{"formula": "Sr2VTaO6", "sg": "P4/mmm", "xc": "LDA", "calculated energy gap [eV]": 0.0}
{"formula": "W2MoO9", "sg": "Cmmm", "xc": "PET-MAD-S 1.6 (machine-learned potential)", "volume [Å³/atom]": 15}
{"formula": "Hf2ZrSe6", "sg": "C2/m", "case": "sheet, 1 layer", "xc": "HSE06@PBE", "calculated E_g^dir [eV]": 1.437}
{"formula": "Ga3As2N", "sg": "Cmc2_1", "xc": "PBEsol", "ΔE_f [eV per atom]": -0.3}
{"formula": "SnSSe", "sg": "P3m1", "case": "neutral S-on-Sn antisite (next to 6 Se), 24-atom cell", "xc": "rev-vdW-DF2", "calculated maximum gap around the Fermi energy [eV]": 0.287, "calculated energy separation between the highest filled and lowest empty states [eV]": 0.287, "expt.": "SnSSe (alloy, P-3m1): band gap = 1.59 eV (nanostructure, diffuse reflectance)"}
{"formula": "TiMoSe4", "sg": "Pmma", "case": "sheet, 1 layer", "xc": "PBE+D3(BJ)", "density of states N(E) averaged over approximately E_F ± 0.2 eV [states/eV per atom]": 0.548}
{"formula": "InGaSe2", "sg": "R3m", "xc": "PBE0@PBE", "remark": "doubtful: the step to a band edge, which was taken from another method's bands, may not hold here", "calculated energy gap [eV]": 1.2}
{"formula": "Si2CO6", "sg": "C2", "xc": "LDA", "cell parameter a [Å]": 7.462, "b [Å]": 4.789, "length of lattice vector c [Å]": 5.031}
{"formula": "Ge2AsP", "case": "sheet", "xc": "PBE", "ΔE_f [eV per atom]": 0.0}
{"formula": "GeSi2N4", "sg": "Pm", "case": "indium replacing germanium (In_Ge) (site 2 of 2), 1 of 4 replaced", "xc": "MACE-MPA-0 (machine-learned potential)", "ΔE_sub [eV]": 3.2}
{"formula": "Pd3PtGe4", "sg": "Pm", "xc": "SevenNet-l3i5 (machine-learned potential)", "G_VRH [GPa]": 23.85, "Young's modulus E in the Hill approximation [GPa]": 66.90, "ω_max(Γ) of the simulation cell [cm^-1]": 205.8, "mixing energy relative to PtGe and PdGe in the Pnma structure [meV atom⁻¹]": -6.919, "Poisson's ratio from the Hill-averaged bulk and shear moduli": 0.403, "polycrystalline longitudinal elastic wave velocity v_l [km s⁻¹]": 3.837}
{"formula": "CeZrO2S2", "sg": "R3m", "xc": "PBE+D3(BJ)", "cell parameter a [Å]": 3.778, "length of lattice vector c [Å]": 26.36}
{"formula": "(111) L12 Fe3Pd surface", "case": "4.3 Å thick", "xc": "r2SCAN", "work function [eV]": 4.6}
{"formula": "Ag2Cu2Al", "sg": "R3m", "xc": "PBEsol", "density of states N(E) averaged over approximately E_F ± 0.4 eV [states/eV per atom]": 0.286}
{"formula": "rhombohedral KNbO3", "sg": "R3m", "case": "W substituting for Nb, 1 in 7", "xc": "r2SCAN", "remark": "doubtful: it includes the strain energy of another functional's geometry", "ΔE_sub [eV]": 1.9}
{"formula": "MnSO4", "sg": "Cmcm", "xc": "MACE-MPA-0 (machine-learned potential)", "volume [Å³/atom]": 13, "expt.": "volume = 12.09 Å³/atom (diffraction)"}
{"formula": "(110) NaCl-type thorium monosulfide surface", "case": "10.0 Å thick", "xc": "PBEsol", "surface energy per unit area [J/m²]": 1.4}
{"formula": "(001) HfVO4 surface", "sg": "P2_1", "case": "9.9 Å thick", "xc": "HSE06", "remark": "doubtful: the step to a band edge, which was taken from another method's bands, may not hold here", "electron affinity χ [eV]": 2.2}
{"formula": "TiSi2O6", "sg": "C2", "case": "vanadium replacing titanium, 1 of 4 replaced", "xc": "PBEsol", "ΔE_sub [eV]": 2.9}
{"formula": "ZnAs", "sg": "Pbca", "case": "(001) surface, 3.8 Å film", "xc": "r2SCAN", "remark": "doubtful: it includes the strain energy of another functional's geometry", "surface energy per unit area [J/m²]": 0.6}
{"formula": "Sn2GeSi3N8", "sg": "Pm", "case": "C substituting for N (site 6 of 8), 12.5% C", "xc": "PBE", "total spin moment per cell [μ_B]": 1, "largest single-site spin moment (m_max) [μ_B]": 0.426}
{"formula": "Si3CGe2", "sg": "I-4m2", "case": "aluminum replacing silicon (Al_Si) (next to 4 Ge), with 6.67% aluminum", "xc": "PBEsol", "cell parameter a [Å]": 3.604, "length of lattice vector c [Å]": 15.89, "average bond length at the dopant site (4 nearest neighbors) [Å]": 2.373, "change in average atomic volume [%]": 0.528}
{"formula": "(010) PtNiGe2 surface", "sg": "Pmn2_1", "case": "5.6 Å thick", "xc": "RPBE", "work function [eV]": 4.3}
{"formula": "WVS3Se", "sg": "P3m1", "case": "neutral vacancy on the vanadium sublattice (v_V), 24 atoms/cell", "xc": "vdW-DF", "density of states N(E) averaged over approximately E_F ± 0.4 eV [states/eV per atom]": 0.345}
{"formula": "YGaO3", "sg": "R-3c", "xc": "PBE", "volume [Å³/atom]": 11}
{"formula": "(10-10) wurtzite gallium nitride surface", "case": "8.3 Å thick", "xc": "PBEsol", "E_vac − E_VBM [eV]": 5.7, "expt.": "GaN (P63mc): ionisation energy = 7.5 eV (p-type; sum of electron affinity and band gap)"}
{"formula": "Sb4Se5S", "sg": "Cm", "xc": "PBEsol+D3", "ΔE_f [eV per atom]": -0.3}
{"formula": "GaAlAsSb", "sg": "Pm", "xc": "PET-OMat-S+D3(BJ) (machine-learned potential)", "G_VRH [GPa]": 31.96, "Young's modulus E in the Hill approximation [GPa]": 81.05, "ω_max(Γ) of the simulation cell [cm^-1]": 364.1, "Poisson's ratio from the Hill-averaged bulk and shear moduli": 0.268, "calculated Vickers hardness (empirical relation) [GPa]": 4.827, "polycrystalline longitudinal elastic wave velocity v_l [km s⁻¹]": 4.628}
{"formula": "cesium chloride (CsCl)", "sg": "Cmmm", "case": "neutral vacancy on the chlorine sublattice (V_Cl), (110)-oriented, in-plane biaxial strain of -3%, supercell size 32 atoms", "xc": "HSE06@PBE", "calculated maximum gap around the Fermi energy [eV]": 4.937, "calculated energy separation between the highest filled and lowest empty states [eV]": 0.880, "total spin moment per cell [μ_B]": 1, "largest single-site spin moment (m_max) [μ_B]": 0.007, "expt.": "undoped CsCl (CsCl type, Pm-3m): band gap = 8.3 eV (mostly low-temperature values)"}
{"formula": "(100) SrNi2Ge2 surface", "sg": "I4/mmm", "case": "8.3 Å thick", "xc": "PBE", "density of states N(E) averaged over approximately E_F ± 0.2 eV [states/eV per atom]": 0.554}
{"formula": "zinc-blende gallium antimonide", "case": "neutral antimony antisite on the gallium site (Sb_Ga), supercell of 32 atoms, under antimony-rich conditions", "xc": "PBE", "remark": "doubtful", "defect formation enthalpy ΔH_f [eV]": 1.1}
{"formula": "Pu2C3-type lanthanum sesquicarbide", "case": "neutral vacancy on the lanthanum sublattice (V_La), 40 atoms/cell", "xc": "PBE", "density of states N(E) averaged over approximately E_F ± 0.4 eV [states/eV per atom]": 0.509}